Calculated properties

crystal  symmetry  measured  method  remark  calculated band gap [eV]
NaLiCaMo6Se8  #1  -  DFT-r2SCAN  -  1.24
CrOF  P-3  -  r²SCAN+U+rVV10  -  3.22
Be2SiC2  #115  -  GW (G0W0@r²SCAN)  -  1.81
TlAg2Zn2(AsO4)3  #15  -  DFT-HSE06  -  1.64
Rb2LiCuSeS  #25  -  DFT-HSE06  -  2.19
dichlorodioxomolybdenum(VI) (MoO2Cl2)  #42  -  DFT-HSE06  -  3.27
Y2ZnTe4  #62  -  DFT-HSE06  -  1.67
NbTeI3  P2/c  -  r²SCAN+rVV10  -  0.66
zinc gallium sulfide (ZnGa2S4)  #62  -  HSE06+D3  -  2.91
La14Zn10O31  #6  -  r²SCAN+U  -  1.42
SrNb2O4  #57  -  DFT-HSE06  -  1.86
SrLaInSeS3  #26  -  r²SCAN+rVV10  -  1.46
MgBe2P2  P-3m1  -  DFT-HSE06  -  1.28
bismuth diselenide (BiSe2)  #12  -  vdW-DF3-opt2  -  0.57
Cu2Nb7TcO20F  Cm  -  r²SCANh  -  1.57
CuMg31Ti7NbN32  #1  -  r²SCANh  -  1.63
Sr6Bi2Se3  #12  -  DFT-HSE06  -  0.39
zinc-blende boron monophosphide  -  band gap = 2.1 eV (indirect)  DFT-HSE06  -  1.95
Zr2Ni3Si  #194  -  DFT-r2SCAN  -  0.00
ordered Ga0.5Al1.5O3  #146  Ga0.5Al1.5O3 (alloy, R-3c): band gap = 7.88 eV (film, XPS energy-loss onset)  DFT-HSE06  -  6.82
BiCu24As7S32  P-42m  -  r²SCANh  -  0.30
CuBS2  #29  CuBS2 (I-42d): optical gap = 3.61 eV (at an unstated temperature, by diffuse reflectance, on a powder)  DFT-HSE06  -  3.09
Tm2O2Te  #139  -  DFT-HSE06  4f levels left out  1.38
HgRh2S4  Fd-3m  -  evGW0  -  1.37